formula & space group & system & theory & remark & calculated smallest direct gap [eV] & measured \\
\hline
SrBiS$_{2}$F & - & free-standing 2D crystal & HSE06@PBE & - & 1.155 & - \\
diamond (C) & - & - & PBE0 & - & 7.750 & smallest direct gap = 7.5 eV (diamond, approximate) \\
PbBaZr$_{2}$O$_{6}$ & P4/mmm & - & HSE06@PBE & - & 4.811 & - \\
Al8Te2Se3S3 & Cm & -1.5% biaxial strain in the (100) plane & PBE0@PBE & - & 2.366 & - \\
PbSnO$_{3}$ & I4/m & - & r2SCANh & - & 2.829 & PbSnO3 (Fd-3m): band gap = 2.8 eV (powder, UV-vis diffuse reflectance) \\
Si$_{2}$GeO$_{6}$ & C2 & -3% biaxial strain in the (001) plane & HSE06 & - & 6.699 & - \\
HfSnO4 & R-3m & at 7.5 GPa & HSE06@PBE & - & 4.641 & - \\
SnSi$_{5}$C$_{6}$ & Pm & +1.5% biaxial strain in the (001) plane & PBE0@PBE & - & 2.716 & - \\
Sn$_{3}$Ge$_{3}$Si$_{2}$ & P3m1 & - & HSE06 & doubtful: the k-points may have missed a band edge, or a crossing of bands & 0.560 & - \\
InI & Cmcm & -1.6% uniaxial strain along [010] & HSE06@PBE & - & 1.720 & - \\
PbSi$_{2}$C$_{3}$ & P3m1 & - & HSE06@PBE & - & 2.135 & - \\
GeSi$_{5}$N$_{8}$ & Pm & +1.6% uniaxial strain along [100], other dimensions held & HSE06@PBE & - & 5.461 & - \\
monoclinic HfO2 & P21/c & +1.5% biaxial strain in the (001) plane & HSE06@PBE & - & 5.901 & unstrained HfO2 (monoclinic, P21/c): smallest direct gap = 5.61 eV (powder, 300 K, diffuse reflectance) \\
Ba$_{2}$LaSbO$_{6}$ & C2/m & at 12 GPa & HSE06@PBE & - & 6.578 & - \\
Na$_{2}$LiAlH$_{6}$ & Fm$\bar{3}$m & - & HSE06@PBE & - & 3.869 & - \\
Li$_{2}$CdSiS$_{4}$ & I$\bar{4}$ & -1% uniaxial strain along [001] & r2SCAN & - & 3.915 & unstrained Li2CdSiS4 (orthorhombic, Pmn21): band gap = 3.76 eV \\
WMoSe$_{4}$ & - & free-standing 2D crystal, +1.5% uniaxial strain along a shortest lattice vector & GFN1-xTB (tight binding) & - & 1.563 & - \\
GaTe & - & free-standing 2D crystal, +0.5% biaxial strain in its plane & PBE0@PBE & - & 2.747 & - \\
Zn$_{3}$S$_{2}$Se & Cm & - & GLLB-SC & - & 2.970 & - \\
HfNBr & Pmmn & at 2 GPa & PBE0@PBE & - & 3.977 & - \\
TiSiO4 & P2 & +1.5% biaxial strain in the (100) plane & B3LYP & - & 5.888 & - \\
InGa$_{2}$N$_{3}$ & I$\bar{4}$m2 & -1% uniaxial strain along [001] & LDA & - & 0.735 & - \\
Ga$_{6}$P$_{5}$As & P3m1 & - & PBE+D3(BJ) & - & 1.375 & - \\
ScInN2 & P4/mmm & -0.5% uniaxial strain along [100] & PBE & - & 0.917 & - \\
Hf$_{3}$ZrO$_{8}$ & Amm2 & -0.8% uniaxial strain along [100] & HSE06@PBE & - & 6.465 & - \\
NaLaZr$_{2}$O$_{6}$ & Amm2 & - & HSE06@PBE & - & 5.654 & - \\
Zr$_{3}$Si$_{5}$C$_{8}$ & P3m1 & +2% uniaxial strain along [0001], other dimensions held & r2SCAN & - & 1.046 & - \\
InAlPSb & Pmm2 & - & PBEsol & - & 0.260 & - \\
Ge$_{2}$Sc$_{2}$O$_{5}$ & P$\bar{3}$m1 & - & PBE0 & - & 2.144 & - \\
Mg3B2O6 & Pnnm & -4.5% biaxial strain in the (010) plane & PBE0@PBE & - & 8.446 & - \\
SnSi3C4 & P-43m & at 12 GPa & r2SCAN & - & 2.149 & - \\
half-Heusler TiPtGe & - & -0.8% biaxial strain in the (001) plane & GW (G₀W₀@PBEsol) & - & 2.220 & - \\